DFT results

DFT (PBEsol) gives a sheet of GeSe an ionisation energy of 4.31 eV.
MACE-MPA-0 (machine-learned potential) predicts that intermetallic Li2AgSn(110) (Fm-3m) (4.5 Å film) has a specific surface energy of 0.51 J/m^2.
DFT (PBEsol) predicts that a (11-20)-oriented surface of gallium vanadium germanide GaVGe2 (P3m1) (4.1 Å film) has a N(E) within ~0.2 eV of EF of 0.568 states/eV per atom.
RPBE predicts that a (010)-oriented surface of yttrium tantalum oxide YTaO4 (P21/c) (7.4 Å film) has a calculated direct gap Eg,dir of 3.627 eV. When bulk YTaO4 (C2/c) is measured, the band gap is 5.0 eV (transmittance).
DFT (PBE) gives Ga2AsP(010) (Cm) (5.9 Å film) (remark: doubtful: it includes the strain energy of another functional's geometry) a specific surface energy of 0.59 J/m^2.
revPBE gives a (001)-oriented surface of thallium iodide TlI (Fm-3m) (10.7 Å film) an electron affinity χ of 2.77 eV. As measured, TlI (Cmcm) has an electron affinity of 3 eV (p-type).
HSE06@PBE predicts that Ga3PAs2(010) (Imm2) (17.8 Å film) has an electron affinity χ of 3.81 eV.
DFT (PBE) predicts that the (11-20) surface of HgIn (R-3m) (7.4 Å film) has a specific surface energy of 0.27 J/m^2.
DFT (PBEsol) predicts that the La_Ba defect in frankdicksonite (BaF2) (1 in 8) (remark: doubtful) has a total magnetization of the cell of 0.111 Bohr magnetons and a largest single-site spin moment (m_max) of 0.004 Bohr magnetons.
DFT (PBEsol) predicts that GeSiO4(001) (P21) (14.1 Å film) has an ionisation energy of 8.08 eV.
DFT (PBE) predicts that intermetallic Ni3In2Bi2(001) (C2/m) (10.5 Å film) has a N(E) within ~0.2 eV of EF of 0.519 states/eV per atom.
hybrid DFT (HSE06) predicts that a sheet of tungsten sulfide WS2 (P63/mmc) (2 layers) has a calculated Eg of 1.97 eV. Experiment gives WS2 (2H monolayer, P63/mmc) an optical gap of 1.95 eV (monolayer, film, 280 K, photoluminescence).
DFT (PBEsol) gives the molybdenum cobalt boride MoCo2B4 (Immm) (remark: doubtful: it includes the strain energy of another functional's geometry) an enthalpy of formation of -0.47 eV per atom.
DFT (PBEsol) gives ZrGeTe (P4/nmm) a lattice constant a of 3.843 Å, a unit-cell edge length c of 8.562 Å, a crystal density of 7.656 g/cm^3, a mean nearest-neighbor separation of 2.841 Å and a min. internuclear distance of 2.717 Å. Measurements on it find a = 3.866, c = 8.599 Å (diffraction) and a density of 7.51 g/cm³ (tetragonal, directly measured, not X-ray).
AM05 gives Cd2Hg2SeTe3(11-20) (P3m1) (9.1 Å film) (remark: doubtful: it includes the strain energy of another functional's geometry) a specific surface energy of 0.15 J/m^2.
DFT (PBEsol) gives a neutral Li vacancy (9-fold site) in Li3Bi (P63/mmc) (24-atom cell) a calculated gap between the highest occupied and lowest unoccupied levels of 0.000 eV.
DFT (PBEsol) gives a (001)-oriented surface of silver phosphide AgP2 (P21/c) (7.1 Å film) (remark: doubtful: the gap is so narrow that the bands may be crossed or inverted) a calculated Eg of 0.05 eV.
PBE+D3(BJ) gives the In_Sn defect in ZrSnSe3Te (P3m1) (1 in 4) an energy of substitution of 0.20 eV.
DFT (PBEsol) predicts that a neutral I vacancy in CdHgPI (Pmm2) (32-atom cell) has an average outward displacement of the defect's nearest neighbors of 0.223 Å and a displacement d_max of the most displaced host atom of 0.298 Å.
DFT (PBEsol) predicts that a (010)-oriented surface of titanium cobalt silicide TiCoSi (Pnma) (7.3 Å film) has an electron work function of 4.57 eV.
hybrid DFT (HSE06) gives the magnesium zinc oxide MgZnO2 (P4/mmm) a calculated Eg of 3.22 eV. Measurements on Mg0.5Zn0.5O (alloy) find a band gap of 4.5 eV (film, metastable solid solution).
DFT (PBEsol) gives the magnesium zinc fluoride MgZnF4 (P-421m) a conduction-band effective mass of 0.49 m0.
HSE06@PBE gives the lithium gallium sulfide LiGaS2 (Pmn21) a calculated Eg of 2.57 eV. Experiment gives LiGaS2 (Pna21) a band gap of 4.15 eV.
DFT-LDA predicts that K2Pb7 (P-3m1) has a N(E) within ~0.4 eV of EF of 0.483 states/eV per atom.